rock-salt indium monoarsenide [Fm-3m, no. 225] / DFT (PBE) / heat of formation: -0.04 eV/atom [measured: InAs (F-43m): formation enthalpy -58.6 kJ/mol (298 K)]
CuLuSe3Sr [Cmcm, no. 63] / DD-r2SCANH with spin-orbit coupling / energy by which the lowest direct gap exceeds the band gap with the DD-r2SCANH functional: 0.26 eV
NiSe4V2 [C2/m, no. 12] / r2SCAN meta-GGA / maximum magnetic moment on an individual atom: 1.85 μB
O9Ra3Tm4 [R-3, no. 148] / r2SCAN meta-GGA / heat of formation: -3.50 eV/atom
O11V5 [P-1, no. 2] / r2SCAN meta-GGA / calculated VBM–CBM gap: 0.19 eV
CoCrO4 (cobaltous chromate) [Cmcm, no. 63] / r2SCAN+rVV10 / shear modulus G: 52 GPa / Young's modulus E: 130 GPa
OsZn [R-3m] / r2SCAN meta-GGA / heat of formation: 0.07 eV/atom
Mo3Si4N9 [P-6m2] / DFT (PBE) / heat of formation: -0.83 eV/atom
OsB [P-6m2] / r2SCAN meta-GGA / D_calc: 16.18 g/cm³ / cohesive energy (E_coh): 7.42 eV/atom / D(EF): 0.24 per eV per atom
Br6MnRe [Pnnm, no. 58] / r2SCAN+U / D_calc: 4.70 g/cm³ / signed distance to the hull of all other phases (positive above): -3 meV atom⁻¹
Fe4La3O12Pr [Pm, no. 6] / r2SCAN+U / heat of formation: -2.83 eV/atom
CrN (chromium(III) nitride) [P-6m2, no. 187] / DFT (PBE) / volume per atom: 8.1 Å3/atom [measured: CrN (Fm-3m): volume 8.92 Å³/atom (diffraction)]
MnO6Ta3 [P6_3/mcm, no. 193] / DFT (PBE) / D_calc: 9.19 g/cm³ / signed distance to the hull of all other phases (positive above): 214 meV atom⁻¹ / cohesive energy (E_coh): 6.91 eV/atom / D(EF): 0.17 per eV per atom
LiPrPtSn [F-43m, no. 216], start: HSE06 / G0W0 from HSE06 (remark: 4f levels left out) / lowest direct HSE06+G0W0 bandgap: 1.57 eV / Eg^dir − Eg (HSE06+G0W0): 0.67 eV
Cd2O3Ra3S2 [R3m, no. 160] / HSE06 hybrid DFT / calculated VBM–CBM gap: 2.59 eV
AsBO3Sr3 [P6_3/mmc, no. 194] / DFT (PBE) / net magnetic moment μ: 0.00 Bohr magnetons per atom
Al2Ge2Sm [P-3m1, no. 164] / r2SCAN meta-GGA (remark: 4f moments left out) / net magnetic moment μ: 0.00 Bohr magnetons per atom
TlAgS2 [I-42d] / r2SCAN+rVV10 / D_calc: 6.18 g/cm³ / signed distance to the hull of all other phases (positive above): 21 meV atom⁻¹ / cohesive energy (E_coh): 3.12 eV/atom
CNTi2 [R-3m, no. 166] / r2SCAN meta-GGA / compression modulus: 281 GPa
BrLa5Sb3 [P6_3/mcm, no. 193] / DFT (PBE) / net magnetic moment μ: 0.00 Bohr magnetons per atom
KN2P [I-42d, no. 122] / HSE06 hybrid DFT / calculated minimum vertical gap between the valence and conduction bands: 5.27 eV
Cu4NiO5 [C2, no. 5] / r2SCAN meta-GGA / heat of formation: -0.80 eV/atom
Ba3Fe2O5(OH)4 [P1] / r2SCAN+rVV10 / calculated VBM–CBM gap: 0.76 eV
BaInSiF [P4/nmm] / HSE06 hybrid DFT / volume per atom: 23.9 Å3/atom
LaLuOSe2 [P2_1/m, no. 11] / r2SCAN+rVV10 / volume per atom: 23.7 Å3/atom
BeRbSb [C2/m, no. 12] / r2SCAN+rVV10 / net magnetic moment μ: 0.00 Bohr magnetons per atom
claudetite II (arsenious oxide) / HSE06 hybrid DFT / calculated minimum vertical gap between the valence and conduction bands: 4.74 eV [measured: band gap 4.0 eV (monoclinic)]
Cr2GePd4 [I4/mmm, no. 139] / DFT (PBE) / net magnetic moment μ: 0.00 Bohr magnetons per atom
IrReV6 [Pm-3, no. 200] / r2SCAN meta-GGA / D_calc: 10.47 g/cm³ / signed distance to the hull of all other phases (positive above): 33 meV atom⁻¹ / cohesive energy (E_coh): 5.74 eV/atom / D(EF): 0.83 per eV per atom
CoCl2 (cobaltous chloride) [Pa-3, no. 205] / DFT (PBE) / volume per atom: 18.5 Å3/atom [measured: CoCl2 (R-3m): volume 21.09 Å³/atom (diffraction)]
KPO2F2 [P-4] / r2SCAN meta-GGA / net magnetic moment μ: 0.00 Bohr magnetons per atom
Cs2KO6Os [Fmm2, no. 42] / r2SCAN meta-GGA / calculated VBM–CBM gap: 1.24 eV